(010)-oriented Rb4LiSc2CuP4 surface (space group I222)
functional: r²SCAN+rVV10
depth of the conduction band minimum below the vacuum level in semilocal DFT: 0.03 eV
depth of the valence band maximum below the vacuum level in semilocal DFT: 1.08 eV

(01-12)-oriented GeSiO4 surface (space group P3_121)
functional: r²SCAN+rVV10
depth of the conduction band minimum below the vacuum level in semilocal DFT: 3.25 eV
depth of the valence band maximum below the vacuum level in semilocal DFT: 8.50 eV

CsK2Sb (space group P-3m1), (0001) surface
functional: r²SCAN+rVV10
depth of the conduction band minimum below the vacuum level in semilocal DFT: 1.09 eV
depth of the valence band maximum below the vacuum level in semilocal DFT: 1.87 eV
expt.: CsK2Sb (Fm-3m): ionisation energy 1.9 eV (film, photoemission threshold); CsK2Sb (cubic, Fm-3m): electron affinity 1.1 eV (p-type photocathode)

(10-10)-oriented wurtzite magnesium telluride surface
functional: r²SCAN+rVV10
depth of the conduction band minimum below the vacuum level in semilocal DFT: 3.05 eV
depth of the valence band maximum below the vacuum level in semilocal DFT: 6.20 eV